First-principles data

Hf4GaSnC2 in P-6m2
functional: DFT (PBEsol)
formation enthalpy: -0.8 eV per atom

Sc₄CO₃ in Pm3̄m, no. 221
functional: r2SCAN meta-GGA
formation enthalpy: -2.7 eV per atom

Mo3S4 in R-3
functional: r²SCAN+rVV10
formation enthalpy: -0.8 eV per atom

ScHS in P6̄m2, no. 187
functional: r2SCAN meta-GGA
formation enthalpy: -1.6 eV per atom

CuNi3O4 in I4/mmm
functional: r²SCAN+U
formation enthalpy: -1.1 eV per atom

1T-palladium ditelluride
functional: r²SCAN+rVV10
formation enthalpy: -0.3 eV per atom
experiment: formation enthalpy = -75.75 kJ/mol, or -0.2617 eV/atom (298.15 K, solution calorimetry)

Zn₄Sn₃O₁₀ in P4̄2₁m, no. 113
functional: r2SCAN meta-GGA
formation enthalpy: -1.7 eV per atom

CaPr2Ni2 in R-3m
functional: r2SCAN meta-GGA
formation enthalpy: -0.2 eV per atom

Mn₂PtO₆ in P2₁2₁2, no. 18
functional: r²SCAN+U
formation enthalpy: -1.5 eV per atom

Be2Nb2O7 in P-1
functional: r2SCAN meta-GGA
formation enthalpy: -2.9 eV per atom

Ta₄OsSb₄ in I4/m, no. 87
functional: r²SCAN+rVV10
formation enthalpy: -0.1 eV per atom

NaYO₂ (sodium yttrium oxide) in R3̄m, no. 166
functional: r²SCAN+rVV10
formation enthalpy: -3.1 eV per atom

Cs₂Rb₂K₂O in I4₁/acd, no. 142
functional: r2SCAN meta-GGA
formation enthalpy: -0.5 eV per atom

AgIr₃O₈ in Immm, no. 71
functional: r2SCAN meta-GGA
formation enthalpy: -0.7 eV per atom

skippenite (Bi2TeSe2) in R-3m
functional: r²SCAN+rVV10
formation enthalpy: -0.3 eV per atom
experiment: formation enthalpy = -128 kJ/mol

NaLaAl₄Si₄ in P3̄m1, no. 164
functional: r2SCAN meta-GGA
formation enthalpy: -0.3 eV per atom

ε-FeSi-type nickel monosilicide
functional: r2SCAN meta-GGA
formation enthalpy: -0.4 eV per atom
experiment: NiSi (Pnma): formation enthalpy = -86.3 kJ/mol

Y₃GaN in Pm3̄m, no. 221
functional: r2SCAN meta-GGA
formation enthalpy: -1.1 eV per atom

Sr₂AgInP₂H₂ in Pccm, no. 49
functional: r2SCAN meta-GGA
formation enthalpy: -0.7 eV per atom

Ca₃Al₂As₄ in C2/c, no. 15
functional: HSE06 hybrid DFT
formation enthalpy: -1.1 eV per atom

Mn3Sb in Cmcm
functional: r2SCAN meta-GGA
formation enthalpy: -0.1 eV per atom

LiMo2N3 in P63/mmc
functional: r2SCAN meta-GGA
formation enthalpy: -0.8 eV per atom

WSe₂ (tungsten(IV) selenide) in P6₃mc, no. 186
functional: r²SCAN+rVV10
formation enthalpy: -0.6 eV per atom
experiment: WSe2 (P63/mmc): formation enthalpy = -190.2 kJ/mol (298.15 K, third-law evaluation of vapour pressures at 1173-1423 K, uncertainty 10 kJ/mol, Knudsen effusion)

NiTiTe₂ in P3̄m1, no. 164
functional: r2SCAN meta-GGA
formation enthalpy: -0.5 eV per atom